{"compound": "Bi8In3Nb4AsO28", "space_group": "P2/m", "method": "hybrid DFT (HSE06)", "theoretical band gap [eV]": 1.9}
{"compound": "K4Hf5O12", "space_group": "P-3m1, trigonal", "method": "DFT (r2SCAN)", "theoretical band gap [eV]": 3.8}
{"compound": "CaZn4O5", "space_group": "P3m1, trigonal", "method": "hybrid DFT (HSE06)", "theoretical band gap [eV]": 2.0}
{"compound": "Ba2YInTe5", "space_group": "Cmc2_1, orthorhombic", "method": "hybrid DFT (HSE06)", "theoretical band gap [eV]": 1.4, "lab value": "band gap 1.36 eV (powder, diffuse reflectance)"}
{"compound": "Ba2SiS4", "space_group": "Pnma, orthorhombic", "method": "hybrid DFT (HSE06)", "theoretical band gap [eV]": 4.1}
{"compound": "chalcopyrite ZnSnAs2", "space_group": "I-42d, tetragonal", "method": "HSE06+D3", "theoretical band gap [eV]": 0.9, "lab value": "band gap 0.7 eV"}
{"compound": "Sr3Ge2O7", "space_group": "I4/mmm", "method": "hybrid DFT (HSE06)", "theoretical band gap [eV]": 3.5}
{"compound": "AgCdInS3", "space_group": "P2_1, monoclinic", "method": "an optimally tuned hybrid with spin-orbit coupling", "theoretical band gap [eV]": 2.1}
{"compound": "gamma-In2Se3", "space_group": "P61", "method": "DFT (r2SCAN)", "theoretical band gap [eV]": 1.6, "lab value": "band gap 1.81 eV (γ)"}
{"compound": "CaRu2B2", "space_group": "I4/mmm, tetragonal", "method": "hybrid DFT (HSE06)", "theoretical band gap [eV]": 0.0}
{"compound": "In7Te10", "space_group": "R32, rhombohedral", "method": "DD-r²SCANH with spin-orbit coupling", "theoretical band gap [eV]": 1.9}
{"compound": "CdZn4O5", "space_group": "I-4m2, tetragonal", "method": "DD-RSH-CAM with spin-orbit coupling", "theoretical band gap [eV]": 2.9}
{"compound": "HoHfGe", "space_group": "P4/nmm, tetragonal", "method": "DFT (LDA)", "remark": "4f levels left out", "theoretical band gap [eV]": 0.0}
{"compound": "Ba3Bi2RuO9", "space_group": "P-3c1, trigonal", "method": "DFT (r2SCAN)", "theoretical band gap [eV]": 0.0}
{"compound": "α-Th", "system": "NSP calculation", "method": "DFT (r2SCAN)", "theoretical band gap [eV]": 0.0, "lab value": "Th (Fm-3m): band gap 0 eV (a metal, no gap)"}
{"compound": "Li6Ba2Mg", "space_group": "C2/m", "method": "hybrid DFT (HSE06)", "theoretical band gap [eV]": 0.0}